Computed values

## ClLi5Te2 (P3m1, no. 156)
HSEsol results
calculated minimum direct band gap: 3.50 eV
ρ: 3.05 g cm⁻³
signed distance to the hull of all other phases (positive above): 46 meV atom⁻¹

## Lu2PbSe4 (I-4m2, no. 119)
r2SCAN+rVV10 results
ρ: 7.52 g cm⁻³
signed distance to the hull of all other phases (positive above): 124 meV atom⁻¹
atomisation energy per atom: 4.84 eV/atom
lab value: Lu2PbSe4 (orthorhombic, Pnma): density = 7.8206 g/cm³ (calculated from X-ray cell)

## Be6N9Nb2V (P1, no. 1)
r2SCAN meta-GGA results
mean atomic volume: 9.5 Å^3/atom

## Ba2YGaTe5 (Cmc21)
HSE06 hybrid DFT results
calculated minimum direct band gap: 1.09 eV
lab value: band gap = 1.08 eV (powder, diffuse reflectance)

## Ca2IrO6Tl (C2/m, no. 12)
r2SCAN meta-GGA results
ρ: 7.55 g cm⁻³
signed distance to the hull of all other phases (positive above): 70 meV atom⁻¹
atomisation energy per atom: 4.84 eV/atom

## CoGaMn (P-3m1, no. 164)
r2SCAN meta-GGA results
max. atomic moment: 3.54 μB
saturation magnetization: 0.00 T
spin polarization ratio at the Fermi energy (absolute value): 0.0 %
energy advantage of parallel spin alignment over the best alternative arrangement: -25 meV per magnetic atom

## lithium orthotantalate (C2/c, no. 15)
r2SCAN meta-GGA results
formation energy: -2.70 eV/atom

## MgO6Pb2Re (Fm-3m, no. 225)
r2SCAN meta-GGA results
formation energy: -1.80 eV/atom